DFT results

* monoclinic As1 Ga1 In2 P2 (space group Cc): PBEsol cell volume per atom 24.3 Å³/atom
* cubic Al2 Mg1 S4 (space group Fd-3m): PET-OMAD-S (machine-learned potential) cell volume per atom 18.7 Å³/atom; vs measured: Al2 Mg1 S4 (Pnma): volume = 19.10 Å³/atom (diffraction)
* tetragonal ordered InAs<sub>0.5</sub>P<sub>0.5</sub> (space group P-4m2): PBE+D3(BJ) cell volume per atom 27.2 Å³/atom
* triclinic Ge2 Mg4 N8 Si1 Sn1 (space group P1): PBE cell volume per atom 12.3 Å³/atom